C2 Ti1 V1 [P4/mmm]
functional: GGA-PBE
remark: without LO-TO splitting
maximum zone-center phonon frequency (no LO-TO splitting): 676 cm^-1

La2 O6 Ru1 Sc1 [P4/mmm], at 3 GPa
functional: MACE-MPA-0 (machine-learned potential)
average volume per atom: 12.8 Å^3/atom

ordered Cd0.25Zn0.75S [Cm], at 12 GPa
functional: GGA-PBE
remark: without LO-TO splitting
maximum zone-center phonon frequency (no LO-TO splitting): 383 cm^-1

PdCuPtSn [F-43m], on the lattice of AgCuPtSn
functional: GGA-PBE
electronic DOS in a window of about ±0.2 eV centered on the Fermi energy: 0.436 states/eV per atom
average band velocity magnitude at EF: 8.105 10⁵ m/s

disodium disulfide [Pm-3m]
functional: r²SCAN
average volume per atom: 19.0 Å^3/atom
observed: NaS (R-3m): volume 26.23 Å³/atom (diffraction)

Mg7 Se6 Te2 Zn1 [Amm2]
functional: GGA-PBEsol
electron band mass: 0.18 mₑ

Ge1 In2 Te4, 2D sheet, on the lattice of GeBi2Te4
functional: PBEsol+SOC
computed bandgap: 0.00 eV

Al5 As6 Ga1 [P3m1]
functional: DFT-LDA
hole effective mass (harmonic mean over directions): 0.222 mₑ